TeSe3O8 (Ama2), -3% uniaxial strain along [010], other dimensions held | r²SCAN+D3(BJ) (remark: without LO-TO splitting) | top zone-centre optical mode: 910 cm-1
VNO2F6 (Cmmm, #65), at 1 GPa | vdW-DF2 (remark: without LO-TO splitting) | top zone-centre optical mode: 2191 cm-1
VCo3Ga2 (P4/mmm) | r²SCAN (remark: without LO-TO splitting) | top zone-centre optical mode: 309 cm-1
TiPt6Pd (P4/mmm, #123) | HSE06 (remark: without LO-TO splitting) | top zone-centre optical mode: 203 cm-1
WSnO4 (P213) | PBEsol (remark: without LO-TO splitting) | top zone-centre optical mode: 952 cm-1 [measured: highest zone-centre phonon = 955.8 cm⁻¹ (Raman and infrared spectroscopy)]
Ir2CuGa (Fm-3m, #225), same cell size and shape as Ir2CuAl | HSE06 (remark: without LO-TO splitting) | top zone-centre optical mode: 239 cm-1
MgLuYAl (F-43m, #216) | PET-OMAD-S (machine-learned potential) (remark: without LO-TO splitting) | top zone-centre optical mode: 239 cm-1
In5AlP6 (P-4m2, #115) | GFN1-xTB (tight binding) (remark: without LO-TO splitting) | top zone-centre optical mode: 366 cm-1